We ran r²SCAN with independent particles and HSE06's gap, where absorption reaches 1 per μm on alpha-silver orthovanadate (structure from r2SCAN relaxation) (remark: by direct transitions alone, 0.59 eV above the indirect gap) and found that its theoretical optical band gap is 2.63 eV.
Measurements on CsSnI3 (Pnma) find a volume of 43.59 Å³/atom (300 K, diffraction). When delta-cesium tin triiodide is calculated with rVV10, the mean atomic volume is 44.1 Å3/atom.
When Pb4(BO3)2(SO4) (P21/c) is calculated with DFT-PBEsol, the unit cell dimension a is 6.924 Å, the unit cell dimension b is 15.937 Å, the unit cell dimension c is 9.537 Å and the β is 109.52 °.
In experiments on GeS2 (Fdd2), the volume is 24.82 Å³/atom (diffraction). We ran rev-vdW-DF2 on orthorhombic germanium(IV) sulfide (Fdd2) and found that its mean atomic volume is 25.6 Å3/atom.
We ran MS2 on α-arsenic tritelluride and found that its rigidity modulus μ of the isotropic aggregate is 19.4 GPa, its isotropic Young's modulus is 45.5 GPa, its isotropic Poisson ratio ν is 0.173, its elastic stiffness coefficient c11 is 30.5 GPa, its elastic stiffness coefficient c12 is 7.4 GPa and its elastic stiffness coefficient c13 is 5.4 GPa.
As measured, Cu3NbSe4 (P-43m) has a smallest direct gap of 2.45 eV (powder, optical absorption). We ran HSEsol on sulvanite Cu3NbSe4 (P-43m) and found that its theoretical smallest valence-to-conduction band separation at the same k-point is 2.77 eV.
When monoclinic Al2Mo3O12 (aluminum molybdate) (P21/c) is calculated with BLYP, the static εr is 7.2.
In experiments on Tl2S (R3), the band gap is 1.12 eV (anti-CdI2-type superstructure, optical absorption). When rhombohedral Tl2S (thallous sulfide) (R3) is calculated with DFT (r2SCAN), the theoretical smallest valence-to-conduction band separation at the same k-point is 1.33 eV.